Crystal; Symmetry; Case; Functional; Mean atomic volume [A^3/atom]; experiment
simple cubic Bi; -; -; DFT (PBE); 35.2; Bi (R-3m): volume 34.99 Å³/atom (4 K, diffraction)
monoclinic MnBr2; C2/m; at 0.5 GPa; vdW-DF-C09; 24.7; -
LaGaCuS4; I4mm; at 15 GPa; MACE-MPA-0 (machine-learned potential); 17.0; -
tetragonal NaAgB2Se4; I422; at 4 GPa; DFT (PBEsol); 16.9; -
rock-salt NaH; -; -; DFT (PBEsol); 13.8; volume 14.53 Å³/atom (diffraction)
rhombohedral InAuP2; R3m; -; DFT (PBEsol); 22.9; -
trigonal MnNiAsBr; P3m1; at 12 GPa; PET-OMat-S (machine-learned potential); 15.0; -
orthorhombic Sr2SnPbO6; Pmm2; -; DFT (PBEsol); 14.4; -
rhombohedral Au5Sn; R32; -; MACE-MPA-0 (machine-learned potential); 19.0; volume 17.88 Å³/atom (diffraction)
orthorhombic HgO; -; -; PBE+D3(BJ); 17.2; volume 16.07 Å³/atom (diffraction)
rhombohedral ordered Cd0.5Mg0.5O; R-3m; -; DFT (PBEsol); 11.1; -
spinel FeCr2S4; Fd-3m; at 4 GPa; DFT (PBE); 16.5; FeCr2S4 (Fd-3m) at ambient pressure: volume 17.83 Å³/atom (diffraction)
monoclinic B3NPAs; Cm; -; MACE-MPA-0 (machine-learned potential); 10.6; -
corundum-type In2O3; R-3c; +1% biaxial strain in the (10-10) plane; SevenNet-0 (machine-learned potential); 13.4; unstrained In2O3 (R-3c): volume 12.61 Å³/atom (diffraction)
hexagonal ScYO3; P63/mmc; -; DFT (PBE); 14.3; -
half-Heusler TiNiSi; -; -3.6% biaxial strain in the (110) plane; rev-vdW-DF2; 13.6; unstrained TiNiSi (Pnma): volume 13.19 Å³/atom (diffraction)